Compound & Space group & Theory & V/N [A^3/atom] & experiment \\
\hline
Ba$_2$Li$_3$N$_4$Ta & C2/c & PET-OMAD-S (machine-learned potential) & 15.1 & - \\
Hg2Zn8S2Te7Se & C2 & r²SCAN & 27.3 & - \\
Cr$_5$Os$_2$S$_8$W & P1 & r²SCAN & 14.2 & - \\
BRbS$_2$ & R-3c & HSE & 28.3 & volume 26.48 Å³/atom (diffraction) \\
In$_5$LaMn & P4/mmm & r²SCAN & 25.3 & - \\
La4Ni5PtMn2Si8 & I-42m & r²SCAN & 16.8 & - \\
NiPt$_2$Ta & F222 & GGA-PBEsol & 14.3 & - \\
AgAuSnTe$_4$Ti & C2 & PET-MAD-S 1.6 (machine-learned potential) & 33.2 & - \\
Fe$_{13}$Ga$_2$In & Amm2 & PET-OMat-S (machine-learned potential) & 12.5 & - \\
Nb2C & Pnma & HSE & 13.8 & - \\
C$_2$Nb$_2$V & P4/mbm & GGA-PBEsol & 10.9 & - \\
Nb$_2$PtS$_4$Se$_2$ & C2/m & vdW-DF3-opt1 & 19.8 & - \\